DFT results

| Crystal | Symmetry | System | Theory | Remark | Result | experimental value |
|---|---|---|---|---|---|---|
| Sc3AgIn2 | P4/mmm | - | LDA | doubtful: it includes the strain energy of another functional's geometry | formation energy from the elements -0.45 eV/atom | - |
| ordered Sr0.5Ca0.5SiN | P21/m | - | PET-OMat-S (machine-learned potential) | - | mean atomic volume 17.1 A^3/atom | - |
| Ba2MgBiO6 | Fm-3m | neutral interstitial H atom, supercell size: 30 atoms, reference: pure elements | OFR2 | doubtful: it includes the strain energy of another functional's geometry | ΔEf -1.77 eV | - |
| β-Ti3Au | Pm-3n | In incorporated on the Ti sublattice, sublattice concentration 1/24 | SevenNet-l3i5 (machine-learned potential) | - | substitution energy 0.38 eV | - |
| SrCaIrGaO6 | Cm | - | MACE-MPA-0 (machine-learned potential) | - | mean atomic volume 12.1 A^3/atom | - |
| Cr2TiHf2N5 | Imm2 | - | r²SCAN | - | electronic DOS in a window of about ±0.4 eV centered on the Fermi energy 0.355 states/eV per atom; degree of spin polarisation around EF 0.37 %; largest atomic spin magnetic moment 2.803 μB | - |
| ZrS2Br2 | P-1 | - | HSE06+D3(BJ) | doubtful | average electron effective mass 2.47 m₀ | - |
| TlCoBiCl6 (11-20) surface | P312 | 13.4 Å thin film | GGA-PBEsol | - | valence band maximum below the vacuum level 5.51 eV | - |
| UReB3 | P63/mmc | Zr incorporated on the U sublattice, sublattice concentration 1/6 | GGA-PBEsol | - | electronic DOS in a window of about ±0.4 eV centered on the Fermi energy 0.558 states/eV per atom | - |
| BaAgSbSe3 | P21/m | - | BLYP | - | theoretical direct band gap 0.841 eV | - |
| Hf4C3 | R-3m | (11-20) surface, 6.5 Å film | r2SCAN+SOC | - | electronic DOS in a window of about ±0.2 eV centered on the Fermi energy 0.472 states/eV per atom | - |
| Heusler CeCu2In | - | neutral In-site vacancy, supercell size: 32 atoms, reference: pure elements | r²SCAN | doubtful: it includes the strain energy of another functional's geometry | ΔEf 2.14 eV | - |
| LuWO4 (0 1 0) surface | P2/c | 11.0 Å thin film | PET-OMat-S (machine-learned potential) | - | surface energy 0.68 J/m^2 | - |
| AlB2-type CrB2 | P6/mmm | - | TM | - | electronic DOS in a window of about ±0.2 eV centered on the Fermi energy 0.657 states/eV per atom; average vF 3.186 10⁵ m/s; degree of spin polarisation around EF 47.71 %; largest atomic spin magnetic moment 1.404 μB | ordered moment 0.5 μB (for Cr, in a cycloidal order, by neutron scattering, on a very thin sample) |
| SnSi4C3Ge2 | Imm2 | - | MACE-MPA-0 (machine-learned potential) | doubtful: it includes the strain energy of another functional's geometry | formation energy from the elements 0.21 eV/atom | - |
| OsCd2C6N6 | P-31m | - | HSE | - | theoretical max. energy gap near EF 3.731 eV; theoretical energy of the lowest unoccupied state relative to the highest occupied state 3.731 eV | - |
| Hf2ZrS3Se3 | P31m | nanosheet, 3-layer | HSE06+D3 | doubtful | valence band maximum below the vacuum level 6.42 eV | - |
| La4GeP2 (1 1 0) surface | Cmcm | 8.1 Å thin film | r²SCAN | - | surface energy 1.04 J/m^2 | - |
| In3Sn3Se8 | R-3m | Cl incorporated on the Se sublattice (next to 1 In and 3 Sn), sublattice concentration 1/16 | LDA | - | electronic DOS in a window of about ±0.4 eV centered on the Fermi energy 0.279 states/eV per atom | - |
| RhPt5Pd4 | P4/mmm | - | PET-MAD-S 1.6 (machine-learned potential) | - | lowest optical phonon frequency at Γ (imaginary shown as negative) 29.97 cm^-1 | - |
| MgCu2SnSe4 | Pmn21 | - | HISS+SOC | - | theoretical direct band gap 1.390 eV | - |
| Pb3Sn2SeTe4 | I4/mmm | - | PET-OMAD-S (machine-learned potential) | without LO-TO splitting | top zone-centre optical mode 112 cm^-1 | - |
| FeGa3 | P42/mnm | Li incorporated on the Ga sublattice (3-fold site), sublattice concentration 1/24 | r2SCAN+rVV10 | doubtful | net spin magnetic moment per cell 2 μB; largest atomic spin magnetic moment 1.589 μB | - |
| YTaGe (1 0 0) surface | P4/nmm | 6.0 Å thin film | vdW-DF3-opt1 | doubtful: it includes the strain energy of another functional's geometry | surface energy 2.05 J/m^2 | - |
| ScHfN2 | P63/mmc | C incorporated on the N sublattice, sublattice concentration 1/16 | GGA-PBEsol | - | substitution energy 2.30 eV | - |
| Mn5Ga6 | Immm | - | r²SCAN | - | net spin moment 1.46 μB per atom | - |
| Th2Pd2In | P4/mbm | - | GGA-PBEsol | - | lowest optical phonon frequency at Γ (imaginary shown as negative) 64.10 cm^-1 | - |
| RaSnF6 (11-20) surface | R-3 | 3.8 Å thin film | PET-MAD-S 1.6+D3(BJ) (machine-learned potential) | - | surface energy 0.48 J/m^2 | - |
| TaWMo | I4mm | (100) surface, 12.7 Å film | HISS+SOC | - | vacuum work function 4.10 eV | - |
| La3TlC | Pm-3m | neutral La-site vacancy, 35-atom supercell | r²SCAN | - | mean outward displacement of first-shell atoms from the defect site 0.212 Å; maximum host-atom displacement Δr_max 0.579 Å | - |
| Ta2NbO6 | P42/mnm | (101) surface, 8.6 Å film | r2SCAN+D3(BJ) | - | surface energy 2.07 J/m^2 | - |
| PdFeTe2 (11-20) surface | P-3m1 | 8.0 Å thin film | r²SCAN | - | ⟨dNN⟩ 2.657 Å; film thickness t from the outermost nuclear positions 7.995 Å; shortest nearest-neighbor distance 2.639 Å | - |